Computed values

We ran WC on V2MoO6 [No. 162] and found that its magnetic moment is 0.41 μB per atom. We ran PET-OMAD-S (machine-learned potential) on CaIrPb2 [No. 63] ((001) plane strained biaxially by +2%, remaining dimensions unchanged) and found that its strain energy is 8.151 meV atom⁻¹ and its mean in-plane stress σ∥ (positive = tensile) is 2.610 GPa. When YIn2AlSb4 [No. 139] is calculated with PET-MAD-S 1.6 (machine-learned potential), the lowest q = 0 optical phonon frequency ν_opt (minus sign if imaginary) is -92.55 cm^-1. When Pt5Pd2Zn [I4/mmm] is calculated with DFT-LDA, the computed energy gap is 0.00 eV. When Y2ScNi9 [No. 166] (at p = 6 GPa) is calculated with BEEF-vdW, the magnetic moment is 0.02 μB per atom. We ran GGA-PBEsol on CsNa2P [No. 59] and found that its cell volume per atom is 31.0 A^3/atom. When InAg2SnBi [No. 12] is calculated with MACE-MPA-0 (machine-learned potential) (remark: without LO-TO splitting), the top zone-centre optical mode is 135 cm^-1. We ran r2SCAN meta-GGA on La3AgN3 [No. 123] and found that its cell volume per atom is 18.6 A^3/atom. We ran WC on SrLaGaO4 [I4mm] (on the lattice of SrLaAlO4) and found that its computed direct gap Eg,dir is 3.454 eV. When YPd5Al2 [No. 139] (at p = 10 GPa) is calculated with GGA-PBEsol, the density of states within about 0.2 eV of the Fermi energy is 0.245 states/eV per atom. When AgHfNbC [No. 10] is calculated with r²SCAN+SOC, the cell volume per atom is 15.9 A^3/atom. When AuCuBr6 [No. 148] (ε_biax = -1% in the (0001) plane) is calculated with PET-OMat-S (machine-learned potential), the cell volume per atom is 28.2 A^3/atom. We ran r2SCAN meta-GGA on Mg3La4Ge [P4/mmm] (+1% biaxial strain in the (110) plane) and found that its computed energy gap is 0.00 eV. When CrMoF6 [R-3] is calculated with PET-OMat-S (machine-learned potential), the cell volume per atom is 14.2 A^3/atom. When Hf2MnSe3S3 [Cm] is calculated with rVV10, the polycrystalline shear modulus in the Voigt-Reuss-Hill approximation is 20.83 GPa, the E_Hill is 52.41 GPa, the max. atomic spin moment ms is 2.951 Bohr magnetons and the Poisson's ratio from the Hill-averaged bulk and shear moduli is 0.258. When Mg5CdS2Se4 [P1] is calculated with PET-MAD-S 1.6 (machine-learned potential), the lowest q = 0 optical phonon frequency ν_opt (minus sign if imaginary) is 54.33 cm^-1. When Fe3Ni [No. 65] is calculated with GGA-PBEsol, the mean magnitude of the group velocity on the Fermi surface is 2.833 10⁵ m/s, the spin polarisation near the Fermi level is -6.31 %, the polycrystalline shear modulus in the Voigt-Reuss-Hill approximation is 61.66 GPa, the E_Hill is 166.6 GPa, the max. atomic spin moment ms is 2.360 Bohr magnetons and the energy relative to the R-3m phase is -12.43 meV atom⁻¹. When CClN [No. 129] is calculated with r²SCAN+rVV10, the cell volume per atom is 19.9 A^3/atom. In the lab, CClN (Pmmn) shows a volume of 21.63 Å³/atom (diffraction). When Rb2FeSe2O6 [R-3m] (on the lattice of K2FeSe2O6) is calculated with MACE-MPA-0 (machine-learned potential), the incompressibility is 62 GPa. When Fe2CoPd3Ni2 [R3m] (at 6 GPa) is calculated with EAM (force field), the cell volume per atom is 12.3 A^3/atom. We ran r²SCAN+D3(BJ) on Bi4As2Te3 [P-3m1] and found that its effective mass of electrons is 0.10 mₑ. When calcite-type GaBO3 is calculated with MGGAC, the strong-absorption onset (α = 10 μm⁻¹) is 7.295 eV, the R(589 nm) is 7.993 %, the RI at 589 nm is 1.788, the extinction coefficient at 589 nm is 0.000, the RI at 193 nm is 2.068 and the extinction coefficient at 193 nm is 0.074. We ran vdW-DF3-opt1 on Sn4SiC3 [No. 187] (remark: doubtful) and found that its density of states within about 0.2 eV of the Fermi energy is 0.350 states/eV per atom. We ran MACE-MPA-0+D3(BJ) (machine-learned potential) on LaScH2ClI3 [No. 156] and found that its incompressibility is 28 GPa.